{"compound": "cesium aluminate", "space_group": "Fd-3m, #227", "system": "F_{O}, sublattice concentration 1/16", "method": "AM05", "calculated widest DOS gap near the Fermi level E_F [eV]": 4.022, "calculated highest occupied to lowest unoccupied eigenvalue gap [eV]": 0.000}
{"compound": "NNbTa", "space_group": "P4/nmm, #129", "system": "(100) slab, 7.8 Å slab", "method": "LDA", "remark": "doubtful: it includes the strain energy of another functional's geometry", "surface energy [J m⁻²]": 2.8}
{"compound": "InS", "space_group": "P63/mmc", "system": "sheet, 3 layers", "method": "r2SCAN+rVV10", "hole effective mass (harmonic mean over directions) [m₀]": 7.689}
{"compound": "InSbTe3", "system": "Pb_{Sb} in a sheet, doped with 14.3% lead", "method": "PBE+D3(BJ)", "remark": "doubtful: the average over energy may be far from the value at the Fermi level itself, and can even change the other way", "DOS within ~0.4 eV of E_F [states/eV per atom]": 0.206}
{"compound": "alpha-LiNOSi", "system": "(100) slab, 10.5 Å slab", "method": "PBE", "mean nearest-neighbour distance [angstrom]": 1.704, "slab thickness between the outermost nuclei [angstrom]": 8.902, "shortest interatomic distance [angstrom]": 1.586}
{"compound": "CN2Nb2V", "space_group": "P-6m2, #187", "system": "Bi_{V}, sublattice concentration 1/4", "method": "r2SCAN", "DOS within ~0.4 eV of E_F [states/eV per atom]": 0.455}
{"compound": "B3Re7", "space_group": "P6_3mc, #186", "system": "neutral V_{B}, 40-atom supercell, B-rich conditions", "method": "PET-OMAD-S (machine-learned potential)", "ΔE_f [eV]": 1.3}
{"compound": "KLaO3Pd", "space_group": "C2/m, #12", "system": "(100) slab, 13.0 Å slab", "method": "PBE0@PBE", "ionization potential [eV]": 4.6}
{"compound": "Nb3S4Se4Ta", "space_group": "P3m1, #156", "method": "PBE+D3(BJ)", "remark": "doubtful", "DOS within ~0.4 eV of E_F [states/eV per atom]": 0.677}
{"compound": "Mo5Ti", "space_group": "P4/mmm, #123", "system": "(101) slab, 9.0 Å slab", "method": "PBE", "mean nearest-neighbour distance [angstrom]": 2.623, "slab thickness between the outermost nuclei [angstrom]": 7.603, "shortest interatomic distance [angstrom]": 2.526}
{"compound": "dhcp gold", "measured": "Au (Fm-3m): volume = 16.88 Å³/atom (293 K, diffraction)", "method": "MACE-MPA-0 (machine-learned potential)", "volume [Å³/atom]": 18}
{"compound": "MgAl2TiO6", "space_group": "P-3m1", "system": "neutral O vacancy (next to 1 Al), 40-atom cell", "method": "r2SCAN", "remark": "doubtful: the moment doesn't fit the electron count, so bands are partly filled on this k-mesh", "net spin magnetization integrated over the cell [Bohr magnetons]": 1.15, "maximum local spin moment [Bohr magnetons]": 0.148}